| Compound | Space group | Case | observed | Theory | Remark | Result |
|---|---|---|---|---|---|---|
| GaAlPSb | Pmm2 | - | - | LDA | - | shear modulus (VRH average) 38.49 GPa; Young's modulus E in the Hill approximation 97.75 GPa; polycrystalline Poisson's ratio ν (Hill average) 0.270; Vickers hardness predicted by an empirical model 5.813 GPa; speed of sound (longitudinal, polycrystalline) 5.296 km/s |
| lithium lanthanum sulfide Li2LaS3 | P-3m1 | - | - | HSE | without LO-TO splitting | maximum zone-center phonon frequency (no LO-TO splitting) 271 cm^-1 |
| Mn3Hg3Se4Te2 | P3m1 | - | - | HSE | not the ground state | net magnetization 1.25 μB per atom |
| AlInCdSe3Te | P1 | under uniaxial strain of +1.2% in the [100] direction | - | r²SCAN | - | cell volume per atom 29.4 Å³ per atom |
| SnB2TiSe6 | R-3 | - | - | SevenNet-l3i5 (machine-learned potential) | without LO-TO splitting | maximum zone-center phonon frequency (no LO-TO splitting) 701 cm^-1 |
| ZnOsCs2C6N6 | Fm-3m | - | - | r²SCAN | - | unit cell dimension a 10.62 Å; ρ 3.752 g/cm^3; average distance from each atom to its closest neighbor 1.612 Å |
| magnesium cadmium sulfide MgCdS2 | P4/mmm | keeping the MgCdSe2 lattice | - | rSCAN | - | calculated minimum direct band gap 1.475 eV |
| Re3S3Se2Te | P3m1 | - | - | rVV10 | - | ΔHf -0.13 eV atom⁻¹ |
| Li3PTeSe3 | Cm | - | - | r²SCAN | - | cell volume per atom 24.6 Å³ per atom |
| Sr3Ga3Ge2SbO14 | P321 | +1.5% biaxial strain in the (0001) plane | - | evGW@r²SCAN | - | calculated band gap 6.13 eV |
| Cu2AlGaS4 | I-4 | - | - | LDA | without LO-TO splitting | maximum zone-center phonon frequency (no LO-TO splitting) 440 cm^-1 |
| GeSn2C3 | P3m1 | - | - | MACE-MPA-0 (machine-learned potential) | - | cell volume per atom 14.8 Å³ per atom |
| ZnCaK2STe2 | Cm | - | - | LDA | - | calculated minimum direct band gap 2.116 eV |
| BiSbOSe2 | Cmc21 | - | - | LDA | doubtful: it includes the strain energy of another functional's geometry | ΔHf -0.62 eV atom⁻¹ |
| ZrCuAuZn intermetallic | F-43m | - | - | GGA-PBEsol | - | polycrystalline Poisson's ratio ν (Hill average) 0.416; speed of sound (longitudinal, polycrystalline) 4.073 km/s; polycrystalline shear wave velocity 1.542 km/s; elastic Debye temperature θD 206.8 K |
| Al2Cu2S3Te | C2 | - | - | PET-MAD-S 1.6 (machine-learned potential) | - | shear modulus (VRH average) 31.16 GPa; Young's modulus E in the Hill approximation 81.79 GPa; polycrystalline Poisson's ratio ν (Hill average) 0.312; speed of sound (longitudinal, polycrystalline) 5.254 km/s; polycrystalline shear wave velocity 2.745 km/s; elastic Debye temperature θD 335.1 K |
| α-molybdenum ditelluride | - | under uniaxial strain of +0.75% in the [1-100] direction | - | PBEsol on HSE06 bands with spin–orbit coupling | - | mean mobility of electrons over crystal directions at 300 K 159.1 cm2/V·s; electron mobility parallel to the applied stress at 300 K 142.3 cm2/V·s; mean transverse electron mobility (⊥ to the loading axis, 300 K) 167.6 cm2/V·s; 300 K hole mobility μp, avg. over crystal directions 86.06 cm2/V·s; μp (∥ stress, 300 K) 107.0 cm2/V·s; μp (⊥ stress, avg., 300 K) 75.58 cm2/V·s |
| In3Te | R-3m | - | - | PET-OMAD-S (machine-learned potential) | - | ΔHf -0.10 eV atom⁻¹ |
| calcium sulfide | P63/mmc | - | CaS (Fm-3m): volume = 23.03 Å³/atom (diffraction) | BEEF-vdW | - | cell volume per atom 24.0 Å³ per atom |
| hafnium titanium carbide HfTi5C3 | P31m | - | - | GGA-PBEsol | - | ΔHf -0.66 eV atom⁻¹ |
| CdAg2SiS2Se2 | Fmm2 | - | - | PET-OMAD-S (machine-learned potential) | - | lowest zone-center optical phonon frequency (negative if imaginary) 29.02 cm^-1; directionally averaged lattice thermal conductivity κL at 300 K 0.575 W m⁻¹ K⁻¹; κl,avg (300 K, no isotope scattering) 0.580 W m⁻¹ K⁻¹ |
| TiRhCuGa intermetallic | F-43m | -1.2% (111) biaxial strain | - | HSE | without LO-TO splitting | maximum zone-center phonon frequency (no LO-TO splitting) 252 cm^-1 |
| A15 AuZr3 | - | - | - | SCAN+rVV10 | - | N(E) within ~0.4 eV of EF 0.911 states/eV per atom |
| Nb3TaB2C2 | Cm | - | - | HSE | - | cell volume per atom 10.8 Å³ per atom |